Task: estimate the OFR2 result for UCo2Ni2Sn (space group Imm2) (1 + 1 superlattice).
Answer: computed band gap 0.00 eV

Q: What does DFT (r2SCAN) give for a two-dimensional crystal of Sc₂Se₃ (bilayer, parallel stacking, Se over Se)?
A: The computed band gap is 1.77 eV.

Task: estimate the DFT (PBEsol) result for V₂SiGeO₄ (space group R3̄m) (superlattice with a 2 + 2 repeat) (remark: doubtful: it relaxed to a cell whose proportions differ from the given one's by over 8%).
Answer: computed band gap 0.00 eV

Q: What does hybrid DFT (HSE06) give for Sr2FeRuO6 (space group Fm-3m)?
A: The computed band gap is 1.46 eV.

Q: What does optB86b-vdW+U give for LiNbO3-type ZnSnO3 (space group R3c)?
A: The computed band gap is 1.72 eV.
Experiment gives ZnSnO3 (R3c) a band gap of 3.4 eV.

Task: estimate the DFT (r2SCAN) result for Ta2Ti2WRu3 (space group P4/mmm) (4 + 4 superlattice).
Answer: computed band gap 0.00 eV

Task: estimate the mTASK result for LaCo₂BC (space group I4mm).
Answer: computed band gap 0.00 eV

Q: What does DFT (PBEsol) give for Ir₄In₃Pb₃ (space group P2/m) (superlattice with a 1 + 1 repeat)?
A: The computed band gap is 0.00 eV.

Task: estimate the hybrid DFT (HSE06) result for Ca₂CdZnSe₂S₂ (space group Pm) (superlattice with a 2 + 2 repeat).
Answer: computed band gap 2.65 eV

Task: estimate the WC result for NiSnN₂ (space group I4̄2d).
Answer: computed band gap 0.00 eV

Task: estimate the HSE12s result for Ti3Pt (space group Pm-3m).
Answer: computed band gap 0.00 eV
Measurements on Ti3Pt (Pm-3n) find a band gap of 0 eV (a metal, no gap).

Task: estimate the LDA (VWN) result for Ba2Sr3Pd (space group Immm).
Answer: computed band gap 0.00 eV